Computed values

* orthorhombic Nb₂O₄Sr in #59: r²SCAN shear modulus 80 GPa, Young's modulus 206 GPa
* orthorhombic Ba₄Cs₃K₃O₁₂Ta₂ in #22: r2SCAN+rVV10 E_f -2.46 eV/atom
* NaRhO3 in R-3: r²SCAN E_f -1.12 eV/atom
* orthorhombic AlCrS₃(010) surface in #36: r2SCAN+rVV10 specific surface energy 0.15 J/m^2
* tetragonal VZn₄Zr(103) surface in #123: r²SCAN work function Φ 4.36 eV
* monoclinic FePd₁₃(221̄) surface in #12: r²SCAN specific surface energy 1.63 J/m^2
* Zr3GeO8 in Fmm2: r²SCAN net magnetization 0.00 μB per atom
* monoclinic Cd₂GeHgS₆Sr(001) surface in #9: r²SCAN specific surface energy 0.43 J/m^2
* tetragonal Mn₂Si₃ in #116: r²SCAN mean atomic volume 12.5 Å^3/atom
* monoclinic AlGa₃O₁₆Sb₂Ta₂ in #3, carriers: electrons: HSE HSE06 electron effective mass along the lightest direction 0.38 m_0, HSE06 conduction-band effective mass in the heavy-mass direction 2.15 m_0, assured conduction-band density of states effective mass at the HSE06 level 0.64 m_0, HSE06 Fermi surface complexity factor for electrons 1.1, assured HSE06 conduction-band complexity factor 1.1, smallest HSE06-calculated vertical energy difference between the electron band and the next band near the CB edge 0.41 eV
* trigonal C₂Hg₂N₂Tl₂Zr₅(0001) surface in #164: r²SCAN (remark: on (0001), next to Hg and Tl) H₂ dissociated-state energy with the fragments next to each other (r2SCAN meta-GGA) 1.09 eV
* LiZn3In5Te2Se9 in C2, neutral Te vacancy, Te-rich: r2SCAN+rVV10 ΔEf 3.06 eV
* tetragonal yttrium tantalate in #141: r²SCAN mass density 6.32 g/cc, energy relative to competing phases 143 meV atom⁻¹, E_coh per atom 7.33 eV/atom [experiment: YTaO4 (phase not stated): density = 7.5 g/cm³ (Nb-activated phosphor)]
* rhombohedral O₈Pb₂Ti₃ in #166: r²SCAN percentage of total facet area from the dominant form in the equilibrium morphology 78 %, ECS flatness 6.7, crystal elongation from the Wulff construction 1, formation energy at a particle size of 5 nm -2.625 eV/atom
* monoclinic BaBiNO₅ in #8: HSE calculated energy gap 3.38 eV
* orthorhombic BaCaGe in #62: r²SCAN E_f -0.72 eV/atom
* CaMnC in P4/mmm: r²SCAN E_f 0.08 eV/atom
* monoclinic Lu2O3 in C2/m: r²SCAN mean atomic volume 12.8 Å^3/atom [experiment: Lu2O3 (I213): volume = 13.94 Å³/atom (diffraction)]
* cubic AlNiSi(111) surface in #216, ISPIN = 1: r²SCAN specific surface energy 1.68 J/m^2
* trigonal Hf₂Te₃ in #156: r2SCAN+D4 highest magnetic moment on any atom 0.07 μB, magnetization 0.02 T, abs(P(EF)) 26 %
* hexagonal Sb₃TeTi₄ in #194: r²SCAN bulk modulus 85 GPa
* monoclinic LuN₃W in #15: r²SCAN E_f -1.16 eV/atom
* Li4Be3V3O12Cl in P-43n: r2SCAN+U net magnetization 0.00 μB per atom
* cubic La₃Li₃O₁₂W₂(110) surface in #230: r²SCAN specific surface energy 0.94 J/m^2
* B2 RuGa in Pm-3m: r²SCAN shear modulus 103 GPa, Young's modulus 269 GPa
* orthorhombic zirconium dioxide in #60: r²SCAN net magnetization 0.00 μB per atom
* Fe3RhPtGa in Imm2: r²SCAN mean atomic volume 13.2 Å^3/atom
* Zr5CN4 in I4/m: r²SCAN mass density 7.10 g/cc, energy relative to competing phases 3 meV atom⁻¹, E_coh per atom 7.31 eV/atom, density of states at the Fermi energy 0.31 per eV per atom
* rhombohedral Al₁₆Ca₇Mg₁₀Te₄₀ in #146: r²SCAN E_f -0.91 eV/atom
* Cd(OH)F in P-3m1, (0001) surface: r2SCAN+rVV10 semi-local DFT ionization potential (IP) 8.25 eV, E_vac − E_CBM (semilocal DFT) 5.58 eV
* cubic ordered In₀.₇₅Al₀.₂₅As in #215: HSE mean atomic volume 26.9 Å^3/atom
* hexagonal Al₂Pt₃Th in #191, neutral vacant Pt site: r²SCAN change in total supercell magnetisation on introducing a vacancy 0.00 μB